{"formula": "barium yttrium oxide (Ba7Y3O2)", "sg": "Cmmm", "xc": "r2SCAN", "remark": "doubtful: it relaxed to a cell whose proportions differ from the given one's by over 8%; without LO-TO splitting", "highest zone-center phonon [cm-1]": 176}
{"formula": "ZnSb2Te", "sg": "R3m", "xc": "PBEsol+D3", "elastic constant C33 [GPa]": 72.54, "elastic constant C44 [GPa]": 17.33, "Poisson's ratio (Hill average)": 0.323}
{"formula": "In3Se3S", "sg": "R-3m", "xc": "SevenNet-0 (machine-learned potential)", "shear modulus (Hill average) [GPa]": 8.73, "Young's modulus (Hill average) [GPa]": 24.72, "elastic constant C11 [GPa]": 64.68, "elastic constant C12 [GPa]": 40.31, "elastic constant C13 [GPa]": 38.79, "elastic constant C33 [GPa]": 74.17}
{"formula": "Sr2CuN2O8", "sg": "C2/m", "xc": "MACE-MPA-0 (machine-learned potential)", "remark": "without LO-TO splitting", "highest zone-center phonon [cm-1]": 953}
{"formula": "iron aluminum germanide (Fe3AlGe2)", "sg": "P6/mmm", "case": "spin-restricted", "xc": "RPA@PBEsol", "remark": "doubtful: it includes the strain energy of another functional's geometry", "energy relative to the ferromagnetic start [meV per Fe atom]": 289.4}
{"formula": "Al4B2N4AsP", "sg": "Cm", "xc": "PET-OMat-S (machine-learned potential)", "elastic Debye temperature [K]": 756.9}
{"formula": "WMo2Ru2 intermetallic", "sg": "I4mm", "xc": "PBEsol", "theoretical band gap [eV]": 0.00}
{"formula": "Hf2Ir5Mn intermetallic", "sg": "Amm2", "xc": "r2SCAN", "magnetic moment [μB/atom]": 0.45}
{"formula": "C28H26N4S4", "sg": "P-1", "xc": "HSE06+D3(BJ)", "remark": "doubtful: the cell isn't fully relaxed", "volume [Å³/atom]": 10.4, "measured": "volume = 10.55 Å³/atom (133 K, diffraction)"}
{"formula": "lithium vanadium oxide (Li3VO4)", "sg": "I-43m", "xc": "r2SCAN", "bulk modulus [GPa]": 101}
{"formula": "ordered Ta0.5Nb0.5CoAg2", "sg": "P-4m2", "xc": "OFR2", "formation energy [eV/atom]": 0.36}
{"formula": "Zr3In2Ga intermetallic", "sg": "P4/mmm", "case": "uniaxial [100] strain of -1.5%", "xc": "optB86b-vdW", "density of states within about 0.2 eV of the Fermi level [states/eV per atom]": 0.745}
{"formula": "GdSCl", "sg": "P4/nmm", "xc": "B3PW91", "magnetic moment [μB/atom]": 2.33}
{"formula": "Nb6GaGe", "sg": "Pm-3", "xc": "PBEsol+DMFT", "theoretical band gap [eV]": 0.00}
{"formula": "tin selenide (Sn5Se6)", "sg": "R-3m", "xc": "MACE-MPA-0 (machine-learned potential)", "remark": "doubtful: it includes the strain energy of another functional's geometry", "formation energy [eV/atom]": -0.41}
{"formula": "In3BN3P", "sg": "Cm", "xc": "mBEEF", "volume [Å³/atom]": 15.4}
{"formula": "TlZnCdBO3Cl2", "sg": "R3", "case": "external pressure of 0.5 GPa", "xc": "HSE06", "volume [Å³/atom]": 23.1}
{"formula": "molybdenum indium carbide (Mo2In2C)", "sg": "P6_3/mmc", "xc": "r2SCAN", "volume [Å³/atom]": 16.7}
{"formula": "zinc tin sulfide (ZnSnS3)", "sg": "R-3", "xc": "r2SCAN+D3(BJ)", "formation energy [eV/atom]": -0.65}
{"formula": "La8As2Sb2SeS3", "sg": "C2/m", "xc": "HSE06", "density of states within about 0.4 eV of the Fermi level [states/eV per atom]": 0.336}
{"formula": "AuAl8 intermetallic", "sg": "I4/mmm", "xc": "EAM (force field)", "volume [Å³/atom]": 16.7}
{"formula": "CsH3Cd2S2O10", "sg": "C2/m", "xc": "HLE17", "remark": "doubtful", "hole mass (harmonic mean over directions) [m_e]": 3.380}
{"formula": "rhenium gallium carbide (Re2GaC)", "sg": "P6_3/mmc", "case": "external pressure of 10 GPa", "xc": "r2SCAN", "change in volume [%]": -3.263}
{"formula": "scheelite-type BaMoO4", "case": "uniaxial [100] strain of +3%", "xc": "DD-r2SCANH", "theoretical smallest direct gap [eV]": 6.990, "measured": "unstrained BaMoO4 (scheelite, I41/a): optical gap = 4.47 eV (powder, ball-milled 30 min at 850 rpm, crystallite size 27 nm, UV-Vis absorption)"}